r2SCAN predicts that a substitutional phosphorus impurity at the selenium site (P_Se) (3-fold site) in a sheet of PtTa2S2Se4 (25% P) has a lattice parameter a of 3.277 Å, a b-axis lattice constant of 18.76 Å, a separation of the outermost nuclei along the surface normal of 3.580 Å, an average of the 3 shortest interatomic distances from the doping site of 2.513 Å and a relative change in area per atom of -3.016 %. r2SCAN predicts that In substituting for Cd (site 1 of 3) in Cd3Zn4SSe6 in Cm (16.7% In) has a lattice parameter a of 13.72 Å, a b-axis lattice constant of 4.096 Å, a unit-cell parameter c of 12.51 Å, an average of the 4 shortest interatomic distances from the doping site of 2.712 Å and a relative change in volume per atom of 1.310 %. r2SCAN predicts that a substitutional hafnium impurity at the tin site (Hf_Sn) (3-fold site) in SnSTe in R3m (1 in 8) has a lattice parameter a of 7.893 Å, a unit-cell parameter c of 19.23 Å, an average of the 3 shortest interatomic distances from the doping site of 2.495 Å and a relative change in volume per atom of 0.144 %. r2SCAN gives a substitutional silver impurity at the silicon site (Ag_Si) in tantalum disilicide (TaSi2) in P3212 (1 in 18) a lattice parameter a of 4.800 Å, a unit-cell parameter c of 6.610 Å, an average of the 14 shortest interatomic distances from the doping site of 2.876 Å and a relative change in volume per atom of 1.733 %. r2SCAN predicts that Hg2Zn5Te7 in I-4m2 has a lattice parameter a of 4.400 Å and a unit-cell parameter c of 44.01 Å. PBEsol gives a substitutional bismuth impurity at the antimony site (Bi_Sb) in B1 neptunium monoantimonide (1 in 16) a lattice parameter a of 6.129 Å, an average of the 6 shortest interatomic distances from the doping site of 3.098 Å and a relative change in volume per atom of 0.509 %. r2SCAN gives Ag2CdSnS3Se in Cm a lattice parameter a of 8.259 Å, a b-axis lattice constant of 8.146 Å and a unit-cell parameter c of 7.295 Å. r2SCAN predicts that Ba3Cu2Si4 in C2/m has a lattice parameter a of 12.48 Å, a b-axis lattice constant of 4.110 Å and a unit-cell parameter c of 8.872 Å. r2SCAN gives SrPtGa3 in C2/c a lattice parameter a of 6.341 Å, a b-axis lattice constant of 10.46 Å and a unit-cell parameter c of 6.060 Å. HSE06 gives LaCuO2 in P63/mmc a lattice parameter a of 3.830 Å and a unit-cell parameter c of 11.39 Å. r2SCAN gives Ga2Al5As7 in Cm a lattice parameter a of 13.31 Å, a b-axis lattice constant of 4.015 Å and a unit-cell parameter c of 12.03 Å. r2SCAN gives ScRu4Sn3 in I4/mmm a lattice parameter a of 4.513 Å, a unit-cell parameter c of 12.76 Å, a ρ_calc of 10.29 g/cm³, a mean nearest-neighbor separation of 2.733 Å and a shortest interatomic distance d_min of 2.714 Å. PBEsol gives ordered Mg0.25Cd0.25Zn0.5Se in Cm a lattice parameter a of 7.118 Å, a b-axis lattice constant of 4.112 Å, a unit-cell parameter c of 13.74 Å, a ρ_calc of 4.891 g/cm³, a mean nearest-neighbor separation of 2.483 Å and a Se–neighbour distance averaged over the 4 closest atoms of 2.526 Å. r2SCAN predicts that CaGa4O7 in C2/c has a lattice parameter a of 13.11 Å, a b-axis lattice constant of 9.119 Å, a unit-cell parameter c of 5.617 Å and a β angle of the conventional unit cell of 104.8 degrees. r2SCAN predicts that B5N2P2As in I-4m2 has a lattice parameter a of 3.007 Å and a unit-cell parameter c of 21.31 Å. PBEsol predicts that a substitutional gallium impurity at the sulfur site (Ga_S) (site 2 of 3) in pentavanadium octasulfide (V5S8) in C2/m (3.12% Ga) has a lattice parameter a of 11.18 Å, a b-axis lattice constant of 6.440 Å, a unit-cell parameter c of 7.860 Å and a relative change in volume per atom of 0.103 %. r2SCAN gives Bi substituting for Te (next to 6 Pb) in Pb3SnSeTe3 in P4mm (1 in 12) a lattice parameter a of 4.524 Å, a unit-cell parameter c of 13.05 Å, an average of the 6 shortest interatomic distances from the doping site of 3.203 Å and a relative change in volume per atom of 0.001 %. r2SCAN predicts that P substituting for Te in Sc5Si2Te in Fmmm (1 in 4) has a lattice parameter a of 10.07 Å, a b-axis lattice constant of 10.06 Å, a unit-cell parameter c of 12.82 Å, an average of the 10 shortest interatomic distances from the doping site of 2.963 Å and a relative change in volume per atom of -2.114 %. r2SCAN gives a substitutional antimony impurity at the arsenic site (Sb_As) in ordered AlP0.75As0.25 in P3m1 (1 in 4) a lattice parameter a of 3.919 Å, a unit-cell parameter c of 12.88 Å, an average of the 4 shortest interatomic distances from the doping site of 2.567 Å and a relative change in volume per atom of 1.702 %. r2SCAN gives ScTi2Co3 in P4/mmm a lattice parameter a of 3.026 Å and a unit-cell parameter c of 9.209 Å. r2SCAN predicts that a substitutional zinc impurity at the indium site (Zn_In) in a sheet of In2Po5 (1 in 10) has a lattice parameter a of 4.454 Å, a b-axis lattice constant of 17.21 Å, a separation of the outermost nuclei along the surface normal of 4.372 Å, an average of the 4 shortest interatomic distances from the doping site of 2.786 Å and a relative change in area per atom of -1.116 %. r2SCAN+D3(BJ) predicts that tetradymite-type Bi2Se2Te has a lattice parameter a of 4.236 Å and a unit-cell parameter c of 29.93 Å. Measurements on it find a = 4.183, c = 29.137 Å (diffraction). HSE06 predicts that Ca2MgAsSb in Cmc21 has a lattice parameter a of 4.412 Å, a b-axis lattice constant of 16.55 Å, a unit-cell parameter c of 7.678 Å, a ρ_calc of 3.567 g/cm³, a mean nearest-neighbor separation of 2.822 Å and a shortest interatomic distance d_min of 2.631 Å. r2SCAN predicts that CaH2ZnSiO5 in Cc has a lattice parameter a of 5.112 Å, a b-axis lattice constant of 15.86 Å and a unit-cell parameter c of 5.413 Å. HSE06 gives CsCaInBr6 in P312 a lattice parameter a of 7.318 Å, a unit-cell parameter c of 8.107 Å, a ρ_calc of 3.389 g/cm³, a mean nearest-neighbor separation of 2.831 Å and a shortest interatomic distance d_min of 2.700 Å. r2SCAN gives ordered PbS0.8Se0.2 in I4/m a lattice parameter a of 9.504 Å and a unit-cell parameter c of 6.036 Å. r2SCAN gives a substitutional nitrogen impurity at the sulfur site (N_S) in NiAs-type niobium(II) sulfide (1 in 18) a lattice parameter a of 3.294 Å, a unit-cell parameter c of 6.569 Å, an average of the 6 shortest interatomic distances from the doping site of 2.293 Å and a relative change in volume per atom of -1.143 %. r2SCAN predicts that Bi substituting for Sb in Hf2Sb in I4/mmm (1 in 16) has a lattice parameter a of 3.697 Å, a unit-cell parameter c of 9.546 Å, an average of the 10 shortest interatomic distances from the doping site of 3.101 Å and a relative change in volume per atom of 0.334 %. r2SCAN predicts that MgTi2Ir2Co2Al in P-4m2 has a lattice parameter a of 4.262 Å and a unit-cell parameter c of 6.031 Å. r2SCAN gives Rh4CuAl3 in Pmmm a lattice parameter a of 2.970 Å, a b-axis lattice constant of 4.191 Å and a unit-cell parameter c of 8.386 Å. PBEsol predicts that a (110) film of Sc2HfCu (about 9 Å thick (on the ordered crystal's own axes)) has a lattice parameter a of 4.436 Å, a b-axis lattice constant of 7.859 Å, a mean nearest-neighbor separation of 2.708 Å and a separation of the outermost nuclei along the surface normal of 6.635 Å. r2SCAN gives a substitutional cadmium impurity at the hafnium site (Cd_Hf) (6-fold site) in Hf3Si2 in P4/mbm (1 in 18) a lattice parameter a of 6.983 Å, a unit-cell parameter c of 3.702 Å, an average of the 6 shortest interatomic distances from the doping site of 2.855 Å and a relative change in volume per atom of 0.655 %.